When tin dichloride (C2/m) ((100)-plane biaxial strain: +1.2%) is calculated with r2SCAN+rVV10, the theoretical bandgap energy is 2.19 eV. Measurements on unstrained SnCl2 (Pnma) find a band gap of 3.9 eV (300 K, diffuse reflectance).
When LiMgZrAu (F4̄3m) is calculated with RPA@r2SCAN, the formation energy per atom is -0.37 eV/atom.
When Ti₂Pt₂InSb (I4̄2d) is calculated with B1WC, the V/N is 19.2 A^3/atom.
When Ti₃ZnAl₂ (P4/mmm) is calculated with HSE12, the near-Fermi-level density of states (DOS, window half-width ≈ 0.2 eV) is 0.439 states/eV per atom.
We ran MACE-MPA-0 (machine-learned potential) on LaMg₂Zn₂ (C2/m) (remark: doubtful: it relaxed to a cell whose proportions differ from the given one's by over 8%) and found that its minimum optical phonon frequency ω_min at the Γ point (imaginary modes negative) is 72.93 1/cm.
When BaSeS (Cmcm) is calculated with rev-vdW-DF2, the electron effective mass is 0.73 m_0.
We ran r2SCAN-L on MgScZn₂ (Fm3̄m) and found that its V/N is 17.4 A^3/atom.
We ran DFT-HSE06 on La₂ZnAl₃ (R3̄m) (keeping the Sc₂ZnAl₃ lattice) and found that its theoretical bandgap energy is 0.00 eV.
When Ge3C (R-3m) (+0.8% biaxial strain in the (0001) plane) is calculated with DFT-r2SCAN, the strain perpendicular to the (0001) plane is -0.251 %.
When half-Heusler YNiBi (F-43m) is calculated with DFT (LDA), the V/N is 21.0 A^3/atom.
We ran DFT-PBEsol on Hf₂PdSb₃ (P4̄m2) and found that its V/N is 21.5 A^3/atom.
When Sr2Sb2O7 (Imma) is calculated with DFT-PBEsol, the minimum optical phonon frequency ω_min at the Γ point (imaginary modes negative) is 57.45 1/cm, the mean high-frequency relative permittivity is 4.119 and the orientationally averaged refractive index in the long-wavelength limit is 2.030.
We ran DFT-r2SCAN on AlIn₂GaS₂Se₄ (P1) and found that its formation energy per atom is -0.81 eV/atom.
We ran DFT-r2SCAN on Ga₂AlP₂As (Imm2) ((010)-plane biaxial strain: +2%) and found that its minimum optical phonon frequency ω_min at the Γ point (imaginary modes negative) is 101.0 1/cm, its mean κ_lat (T = 300 K) is 35.76 W/(m·K) and its lattice thermal conductivity (κxx + κyy + κzz)/3 at 300 K with one isotope per element is 36.54 W/(m·K).
We ran DFT-r2SCAN on YAg₂Ga₂ (I4/mmm) and found that its formation energy per atom is -0.40 eV/atom.
We ran DFT-PBEsol on KBaAs (F4̄3m) (remark: doubtful) and found that its total (electronic + ionic) dielectric constant is 10.5.